Computed values

Q: What does SevenNet-l3i5 (machine-learned potential) give for the neutral oxygen vacancy (next to 1 Ti) in Pb2HfTiO6 (space group #99) (40-site supercell, all Δμ = 0 relative to the elemental phases)?
A: The E_form is 4.48 eV.

Q: What does MACE-MPA-0+D3(BJ) (machine-learned potential) give for a 2D form of CdI2-type SnSe2 (4-layer)?
A: The cleaving energy is 0.39 J/m2.

Q: What does DFT (r2SCAN) give for arsenic on the sulfur site (site 2 of 3) in Sn2S3Se (space group #44) (substituted fraction x = 1/12)?
A: The substitution energy E_sub is 1.92 eV.

Task: estimate the DFT-PBEsol result for CsRbLiInCl6 (space group R3m).
Answer: E_f -1.70 eV atom⁻¹

Q: What does DFT (r2SCAN) give for a 2D form of Pt2SSe3 (space group #6) (layer count 1) (remark: doubtful)?
A: The VBM depth below vacuum is 5.94 eV.

Q: What does DFT-PBE give for a neutral Al interstitial in wurtzite AlN (space group P63mc) (36-atom cell)?
A: The maximum change in position of a host atom is 0.883 Å.

Q: What does PET-OMAD-S (machine-learned potential) give for the (0001) surface of D019 Ti3Ga (space group P63/mmc) (6.9 Å film)?
A: The E_surf is 1.92 J/m2.

Task: estimate the DFT (r2SCAN) result for Cd substituting for In (next to 3 N) in In3GaN3As (space group Pm) (8.33% Cd) (remark: doubtful: the cells may differ in a second way, such as a distortion that only some of them made, so their differences needn't come from the stated change).
Answer: unit cell dimension a 6.177 Å, b 3.450 Å, c-axis length 6.403 Å, doped-site bond distance d_avg, averaged over the 3 nearest neighbours 2.246 Å and relative change in volume per atom -0.667 %

Q: What does DFT-PBE give for the neutral platinum vacancy in PdPtTe2Se2 (space group #156) (24-atom host supercell)?
A: The electronic DOS in a window of about ±0.4 eV centered on the Fermi energy is 0.414 states/eV per atom.

Task: estimate the DFT-PBE result for neutral selenium on the arsenic site (6-fold site) in a sheet of As2Se3 (in the selenium-rich limit, using a cell of 30 atoms) (remark: doubtful).
Answer: E_form 0.92 eV

Q: What does AM05 give for a (110)-oriented CoGe surface (space group #221) (12.2-Å-thick slab)?
A: The magnetic moment per atom is 0.24 Bohr magnetons per atom.

Q: What does AM05 give for a neutral Ta vacancy in HfTaNbN3 (space group P21/m) (24-atom cell)?
A: The electronic DOS in a window of about ±0.4 eV centered on the Fermi energy is 0.285 states/eV per atom.

Q: What does WC give for SrCaCu3O5 (space group Imm2) (remark: doubtful: it includes the strain energy of another functional's geometry)?
A: The E_f is -1.52 eV atom⁻¹.

Task: estimate the r2SCANh result for Y2GaSc9N12 (space group #12) (remark: doubtful: it includes the strain energy of another functional's geometry).
Answer: energy of mixing ΔE_mix (reference states: YSc3N4 and GaSc3N4, both in space group Cmmm) 12.99 meV/atom

Task: estimate the revPBE result for the neutral lithium vacancy in LiZn (space group #123) (32-atom host supercell).
Answer: electronic DOS in a window of about ±0.4 eV centered on the Fermi energy 0.313 states/eV per atom

Task: estimate the PBE0@PBE result for SnGeSi10 (space group Pm).
Answer: calculated electronic band gap 1.37 eV

Task: estimate the DFT-PBEsol result for a neutral Pb vacancy in rock-salt PbTe (space group Fm-3m) (32-atom cell).
Answer: average displacement of first-nearest-neighbor atoms away from the defect site 0.007 Å and maximum change in position of a host atom 0.039 Å

Task: estimate the PET-OMat-S (machine-learned potential) result for Mg3ZnS3Se (space group #25).
Answer: E_f -1.21 eV atom⁻¹

Task: estimate the HSE06@PBE result for antimony on the germanium site (site 2 of 2) in Ge3SiO8 (space group #5) (substituted fraction x = 1/6) (remark: doubtful).
Answer: calculated widest DOS gap near the Fermi level EF 2.227 eV

Q: What does HSE06@PBE give for a (11-20)-oriented InAlN2 surface (space group #156) (5.0-Å-thick slab)?
A: The calculated direct band gap is 1.653 eV.
In the lab, Al0.5In0.5N (alloy, wurtzite, P63mc) shows an optical gap of 2.56 eV (film, sputtered on sapphire, degenerate n-type 10^20-10^21 cm-3, Burstein-Moss shifted).

Q: What does hybrid DFT (HSE06) give for the (010) surface of brookite TiO2 (space group Pbca) (9.2 Å film)?
A: The VBM depth below vacuum is 8.97 eV.
As measured, TiO2 (phase not stated) has an ionisation energy of 7.3 eV.

Task: estimate the revPBE result for a (001)-cut slab of MnB (thickness ~8 Å, Fe replacing the outermost Mn atoms).
Answer: electronic DOS in a window of about ±0.2 eV centered on the Fermi energy 0.620 states/eV per atom, spin polarisation of the electronic states near the Fermi level 6.19 % and largest atomic spin magnetic moment 2.281 μ_B

Task: estimate the DFT (LDA) result for a neutral Al vacancy (site 3 of 3) in GaAl3P3As (space group Pmm2) (32-atom cell, from the pure elements) (remark: doubtful: it includes the strain energy of another functional's geometry).
Answer: E_form 4.44 eV

Task: estimate the DFT (r2SCAN) result for Ga3AsP2O12 (space group C2).
Answer: energy of mixing ΔE_mix (reference states: GaPO4 and GaAsO4, both in space group P3121) 1.132 meV/atom

Q: What does DFT (r2SCAN) give for ZnCdHg2S4 (space group P-42m)?
A: The highest Gamma-point phonon wavenumber of the calculated cell is 297.1 cm^-1 and the energy of mixing ΔE_mix (reference states: CdHg3S4 and Zn3CdS4, both in space group P-43m) is 4.994 meV/atom.

Q: What does HSE06@PBE give for a 2D form of 1T-SnSSe (3-layer)?
A: The calculated direct band gap is 1.715 eV.

Task: estimate the DFT (LDA) result for Sb substituting for Ge in GeSi4C (space group P3m1) (1 in 4).
Answer: substitution energy E_sub 0.83 eV

Q: What does PBE+D3(BJ) give for a (100)-oriented orthorhombic Ag3Sn surface (9.8-Å-thick slab)?
A: The WF is 4.45 eV.

Task: estimate the DFT (r2SCAN) result for O3-type NaCrS2.
Answer: largest atomic spin magnetic moment 2.818 μ_B
In experiments on NaCrS2 (R-3m), the ordered moment is 3 μB (O3-type layered, rhombohedral, for Cr, quoted experimental value).

Task: estimate the BLYP result for gold on the copper site (site 3 of 3) in Pd3Cu3In2 (space group #25) (Au doping level: 16.7%).
Answer: electronic DOS in a window of about ±0.4 eV centered on the Fermi energy 0.318 states/eV per atom

Q: What does DFT-PBEsol give for a (11-20)-oriented MnFe3 surface (space group #187) (3.7-Å-thick slab) (remark: doubtful)?
A: The average nearest-neighbor distance ⟨dNN⟩ is 2.242 Å, the distance between the top and bottom atomic planes of the slab is 2.259 Å and the minimum interatomic distance is 2.163 Å.

Q: What does PBE+D3(BJ) give for a (100)-cut slab of SrSnP (thickness ≈ 9 Å, indices referred to the ordered cell, Cd substituted for the outermost Sn)?
A: The WF is 3.64 eV.